- InGaAsBi [Pmm2, orthorhombic]: PBEsol (remark: doubtful) density of states within about 0.2 eV of the Fermi level 0.083 states/eV per atom
- rhombohedral chromium(III) iodide: optB86b-vdW largest spin moment on one atom 3.088 μB [expt.: ordered moment = 3 μB (for Cr, 4 K, neutron powder diffraction)]
- MgAl2O4 (magnesium aluminum oxide) [R3m, rhombohedral], -0.5% biaxial strain parallel to (0001): HSE06@PBE calculated smallest direct gap 6.260 eV
- AlB2N3 [P63/mmc, hexagonal], at a pressure of 6 GPa: PBE+D3(BJ) electron effective mass 0.47 m_e